compound & space group & case & theory & remark & result & measured \\
\hline
TiIrO$_4$ & Cmmm, No. 65 & fluorine-for-oxygen substitution (FO) (next to 1 Ir and 2 Ti), 1/16 substitution & DFT (PBE) & - & D(E) averaged from about 0.4 eV below to about 0.4 eV above E$_F$ 0.347 states/eV per atom & - \\
TiPdGe (10$\bar{1}$0) & P$\bar{6}$2m, No. 189 & 3.8 Å thick layer & PET-OMAD-S (machine-learned potential) & - & specific surface energy 1.9 J m⁻² & - \\
CoCuSi$_4$ & R$\bar{3}$m, No. 166 & neutral copper antisite on the silicon site (CuSi) (10-fold site), 24-atom simulation cell & DFT (PBE) & - & mean outward NN displacement Δr around the defect -0.016 Å; maximum host-atom displacement 0.219 Å & - \\
In$_6$AsSb$_5$ & Cm, No. 8 & - & DFT (PBE) & - & mean atomic volume 35 Å³ per atom & - \\
Sb$_2$Se$_3$ & - & germanium-for-antimony substitution (GeSb) (6-fold site) in a sheet, 4.17% Ge-doped & PW91 & - & total magnetic moment per cell 1 μB; maximum site-projected spin moment 0.190 μB & - \\
GaAlO$_3$ & R$\bar{3}$, No. 148 & neutral aluminum antisite on the gallium site (AlGa), 40-atom simulation cell & DFT (PBE) & - & calculated widest band gap in the vicinity of the Fermi level 4.167 eV; calculated energy of the lowest unoccupied state relative to the highest occupied state 4.167 eV & GaAlO3 (alloy, R-3c): band gap 6.45 eV (film, XPS energy-loss onset) \\
CdCl2-type CoCl$_2$ & - & two-dimensional (2D) nanosheet, 3 monolayers & DFT-LDA & - & maximum site-projected spin moment 2.451 μB & - \\
Li$_4$AgCuSb$_2$ (11$\bar{2}$0) & R3m, No. 160 & 11.5 Å thick layer & DFT (PBEsol) & doubtful: it includes the strain energy of another functional's geometry & specific surface energy 0.6 J m⁻² & - \\
Nb$_2$W$_2$MoS$_{10}$ & Cm, No. 8 & two-dimensional (2D) nanosheet, 1 ML & MACE-MPA-0 (machine-learned potential) & doubtful: it includes the strain energy of another functional's geometry & enthalpy of formation -0.9 eV atom⁻¹ & - \\
Au2In3Sn & R-3m & - & DFT (r2SCAN) & - & D(E) averaged from about 0.4 eV below to about 0.4 eV above E$_F$ 0.303 states/eV per atom & - \\
AlB$_3$Sb$_2$As$_2$ & Cmm2, No. 35 & - & PET-OMAD-S+D3(BJ) (machine-learned potential) & - & Voigt–Reuss–Hill shear modulus 60.09 GPa; VRH Young's modulus 149.2 GPa; largest normal-mode wavenumber at the simulation cell's Brillouin-zone center 630.9 cm⁻¹; E$_{mix}$ (ref. AlB$_3$Sb$_4$ and AlB$_3$As$_4$, both P$\bar{4}$3m) 37.13 meV per atom & - \\
AlN & F-43m & Cd substituting for Al, 1 in 16 & WC & doubtful & total magnetic moment per cell 0.318 μB; maximum site-projected spin moment 0.056 μB & - \\
In$_3$GaTe$_2$Se$_2$ (100) & C2, No. 5 & 4.1 Å thick layer & hybrid DFT (HSE06) & - & electron affinity (EA) 3.6 eV & - \\
CuZn (11$\bar{2}$0) & R$\bar{3}$m, No. 166 & 7.8 Å thick layer & DFT (PBE) & doubtful: it includes the strain energy of another functional's geometry & specific surface energy 1.1 J m⁻² & - \\
Ge$_3$Sb$_2$S$_3$Te$_3$ & Cm, No. 8 & - & DFT (r2SCAN) & - & mean nearest-neighbour (NN) distance of sulfur for a coordination number of 2 2.522 Å & - \\
Ba$_2$AgSb (110) & Fm$\bar{3}$m, No. 225 & 8.9 Å thick layer & PBE+D3(BJ) & - & specific surface energy 0.7 J m⁻² & - \\
MgAu$_2$Al & P6$_3$/mmc, No. 194 & - & EAM (force field) & without LO-TO splitting & highest-frequency Γ mode without LO–TO splitting 295 cm⁻¹ & - \\
HT-lithium cobalt oxide & - & - & PET-OMat-S (machine-learned potential) & - & mean atomic volume 8 Å³ per atom & volume 8.04 Å³/atom (298 K, diffraction) \\
MnFeCo & I4mm & (100) surface, 7.0 Å film & PET-OMat-S (machine-learned potential) & - & specific surface energy 2.5 J m⁻² & - \\
In$_3$P$_2$Sb & Imm2, No. 44 & - & hybrid DFT (HSE06) & - & calculated E$_g$ (direct) 0.763 eV & - \\
LiNbO3-type ZnGeO$_3$ & R3c, No. 161 & - & MACE-MPA-0+D3(BJ) (machine-learned potential) & - & enthalpy of formation -1.7 eV atom⁻¹ & - \\
hieratite (K$_2$SiF$_6$) & - & - & DFT (PBEsol) & - & calculated band gap 7.5 eV & optical gap 9.6 eV (powder, 7.3 K, exciton peak in synchrotron VUV luminescence excitation spectrum) \\
GeS & - & sheet & DFT-LDA & - & ionization energy 4.8 eV & - \\
Ni$_2$ZnGe & Fm$\bar{3}$m, No. 225 & neutral germanium vacancy (VGe), 32-atom host supercell, chemical potentials taken from the elemental phases & DFT (r2SCAN) & - & defect formation enthalpy ΔH$_f$ 1.4 eV & - \\
In2Ga2As2SbP & Pm & - & DFT (PBEsol) & - & mean nearest-neighbour (NN) distance of antimony for a coordination number of 4 2.725 Å; mean nearest-neighbour (NN) distance of phosphorus for a coordination number of 4 2.514 Å & - \\
Nb$_4$CrN$_5$ (001) & I4/mmm, No. 139 & 11.0 Å thick layer & HSE03 & not the ground state & total magnetic moment per atom 0.3 μB per atom & - \\
KFeSe$_2$ & C2/c, No. 15 & cobalt-for-iron substitution (CoFe), 1/8 substitution & HSEsol & - & calculated widest band gap in the vicinity of the Fermi level 1.419 eV; calculated energy of the lowest unoccupied state relative to the highest occupied state 1.419 eV; total magnetic moment per cell 1 μB; maximum site-projected spin moment 3.612 μB & - \\
InGaP$_2$ & R$\bar{3}$m, No. 166 & neutral phosphorus vacancy (VP), 28-atom host supercell, chemical potentials taken from the elemental phases & DFT (r2SCAN) & - & defect formation enthalpy ΔH$_f$ -0.5 eV & - \\
Cd2SeTe & P3m1 & - & DFT (PBE) & - & cell parameter a 4.536 Å; c-axis length 22.20 Å & - \\
InAlCTe & R3m & neutral C vacancy, 28-atom cell, from the pure elements & DFT (PBEsol) & - & defect formation enthalpy ΔH$_f$ -0.2 eV & - \\
InGaSe$_2$ & R3m, No. 160 & tellurium-for-selenium substitution (TeSe) (next to 3 In), 1/14 substitution & hybrid DFT (HSE06) & - & calculated widest band gap in the vicinity of the Fermi level 1.039 eV; calculated energy of the lowest unoccupied state relative to the highest occupied state 1.039 eV & - \\
RuIr (11$\bar{2}$0) & P$\bar{6}$m2, No. 187 & 6.8 Å thick layer & rVV10 & doubtful: it includes the strain energy of another functional's geometry & specific surface energy 3.4 J m⁻² & - \\